Calculated properties

GGA-PBEsol predicts that a (11-20)-oriented trigonal NiTeSe surface (P3m1, trigonal) (film thickness 3.7 Å) has a conduction band minimum below the vacuum level of 4.32 eV. GGA-PBE gives a (100)-oriented beta-AlGaO3 surface (film thickness 17.7 Å) a conduction band minimum below the vacuum level of 3.84 eV. GGA-PBEsol predicts that the (11-20) surface of In3Al2P5 (R3m) (6.1 Å film) has a conduction band minimum below the vacuum level of 4.88 eV. vdW-DF-C09 predicts that a (100)-oriented monoclinic ScInO3 surface (C2/m, monoclinic) (film thickness 5.8 Å) has a conduction band minimum below the vacuum level of 4.21 eV. In the lab, Ga2O3 (β) shows an electron affinity of 4 eV (bulk). GGA-PBEsol gives the (0001) surface of alpha-Ga2O3 (R-3c) (9.0 Å film) a conduction band minimum below the vacuum level of 4.07 eV. Experimentally, Li3Sb (hexagonal, P63/mmc) has an electron affinity of 2.9 eV (n-type). GGA-PBE predicts that a (110)-oriented cubic Li3Sb surface (Fm-3m, cubic) (film thickness 9.3 Å) has a conduction band minimum below the vacuum level of 2.87 eV. GGA-PBE gives the (010) surface of HfTiSe4 (P21/m) (7.7 Å film) a conduction band minimum below the vacuum level of 5.16 eV. GGA-PBE gives a (100)-oriented orthorhombic ordered In0.5Ga0.5Sb surface (Pmn21, orthorhombic) (film thickness 6.7 Å) a conduction band minimum below the vacuum level of 4.32 eV. In experiments on SnCdAs2 (I-42d), the electron affinity is 4.9 eV. PBE+D3 gives a (110)-oriented chalcopyrite SnCdAs2 surface (film thickness 4.3 Å) a conduction band minimum below the vacuum level of 4.04 eV. GGA-PBEsol predicts that a (110)-oriented tetragonal ordered In0.5Al0.5N surface (I-42d, tetragonal) (film thickness 6.6 Å) has a conduction band minimum below the vacuum level of 4.34 eV. r²SCAN predicts that a neutral S-on-Se antisite in a sheet of HfSSe (36-atom cell) has a conduction band minimum below the vacuum level of 5.07 eV. HSE06@PBE predicts that a sheet of MoSeTe (P-3m1) (2 layers) has a conduction band minimum below the vacuum level of 4.06 eV. GGA-PBEsol gives a (11-20)-oriented trigonal Pb3SSeTe surface (P3m1, trigonal) (film thickness 8.9 Å) a conduction band minimum below the vacuum level of 3.71 eV. GGA-PBEsol gives a (100)-oriented orthorhombic Bi2Se3 surface (Pnma, orthorhombic) (film thickness 11.7 Å) a conduction band minimum below the vacuum level of 4.35 eV. HSE06@PBE gives the (11-20) surface of alpha-LiAlO2 (R-3m) (5.7 Å film) a conduction band minimum below the vacuum level of 2.13 eV. GGA-PBE gives the (11-20) surface of GaAl3PAs3 (R3m) (4.0 Å film) a conduction band minimum below the vacuum level of 3.71 eV. rev-vdW-DF2 gives a nanosheet of rhombohedral SnAsSe3 (R-3, rhombohedral) (1 layer thick) a conduction band minimum below the vacuum level of 4.82 eV. DFT-LDA predicts that the (10-10) surface of wurtzite AlP (P63mc) (6.7 Å film) has a conduction band minimum below the vacuum level of 4.11 eV. Experiment gives BiSeI (Pnma) an electron affinity of 4.1 eV (film, UPS ionisation energy minus the measured optical gap). DFT-LDA predicts that a (010)-oriented orthorhombic BiSeI surface (Pnma, orthorhombic) (film thickness 4.2 Å) has a conduction band minimum below the vacuum level of 4.47 eV. DFT-LDA predicts that a (100)-oriented orthorhombic AgLiF2 surface (Pmn21, orthorhombic) (film thickness 9.4 Å) has a conduction band minimum below the vacuum level of 5.31 eV. optB88-vdW gives a (001)-oriented tetragonal Bi2O3 surface (P-421c, tetragonal) (film thickness 5.5 Å) a conduction band minimum below the vacuum level of 4.28 eV. r²SCAN predicts that a (11-20)-oriented rhombohedral AlGaSbAs surface (R3m, rhombohedral) (film thickness 6.3 Å) has a conduction band minimum below the vacuum level of 4.82 eV. Experimentally, SnO (P4/nmm) has an electron affinity of 3.8 eV (printed film about 4 nm thick, UPS). r2SCAN+rVV10 predicts that a sheet of SnO (Pmn21) (1 layer) has a conduction band minimum below the vacuum level of 2.80 eV. WC predicts that a (11-20)-oriented trigonal HfLi2F6 surface (P-31m, trigonal) (film thickness 7.5 Å) has a conduction band minimum below the vacuum level of 3.27 eV. DFT-LDA gives a (110)-oriented film of InAs (around 11 Å in thickness) a conduction band minimum below the vacuum level of 4.44 eV. r2SCAN+rVV10 gives a nanosheet of 3R-MoSSe (R3m, rhombohedral) (number of layers: 2) (remark: doubtful) a conduction band minimum below the vacuum level of 4.98 eV. In experiments on AlN (phase not stated), the electron affinity is 1.9 eV (clean surface, approximate). RPBE gives a (110)-oriented zinc-blende AlN surface (film thickness 9.3 Å) a conduction band minimum below the vacuum level of 2.76 eV. r²SCAN gives a (010)-oriented monoclinic SnGeSiN4 surface (P21/m, monoclinic) (film thickness 6.3 Å) a conduction band minimum below the vacuum level of 5.11 eV. PBEsol+D3 gives a nanosheet of CdBrI (biaxially strained in-plane by -0.8%) (remark: doubtful) a conduction band minimum below the vacuum level of 3.84 eV. GGA-PBEsol gives a nanosheet of CdSbSe3 a conduction band minimum below the vacuum level of 4.86 eV. GGA-PBE predicts that the (110) surface of CsKTe3 (Cmc21) (6.9 Å film) has a conduction band minimum below the vacuum level of 3.18 eV. DFT-LDA gives a (11-20)-oriented rhombohedral SnBeAs2 surface (R3m, rhombohedral) (film thickness 8.0 Å) a conduction band minimum below the vacuum level of 4.79 eV.